Calculated properties

monoclinic SrBiO₃ [C2/m] by r2SCAN -> volume 16 Å³ per atom [experimental value: SrBiO3 (P21/c): volume 15.38 Å³/atom (diffraction)]
GdₓDy₁₋ₓVO₃ (x = 0.5) [Pnma], disordered solid solution by r2SCAN+U (remark: One of its two starts of the spins gave no result, and may have been far lower, so its energies are only upper limits) -> volume 11 Å³ per atom
tetragonal SrFeB [P4/nmm] by r2SCAN+rVV10 -> volume 20 Å³ per atom
Cd0.125Mg0.875GeAs2 [I-42d], random alloy by r2SCAN+rVV10 -> volume 24 Å³ per atom
(BiₓAs₁₋ₓ)₂S₃ (x = 0.625) [Pnma], disordered solid solution by r2SCAN+rVV10 -> volume 24 Å³ per atom
monoclinic CaBi₂O₄ [C2/c] by r2SCAN -> volume 18 Å³ per atom
monoclinic SrAl₄O₇ [C2/c] by r2SCAN -> volume 13 Å³ per atom [experimental value: volume 13.03 Å³/atom (diffraction)]
monoclinic V₃O₅F₃ [Cc] by r2SCAN+U -> volume 11 Å³ per atom
GdTiₓAl₁₋ₓO₃ (x = 0.125) [Pnma], disordered solid solution by r2SCAN+U -> volume 11 Å³ per atom
I-Cu2WS4 [I-42m] by r2SCAN+rVV10 -> volume 21 Å³ per atom
Sr₂V₀.₇₅Cr₀.₂₅O₄ [I4/mmm], disordered solid solution by r2SCAN+U -> volume 13 Å³ per atom
Pt₃In₀.₇₅Mn₀.₂₅ [Pm-3m], disordered solid solution by r2SCAN -> volume 16 Å³ per atom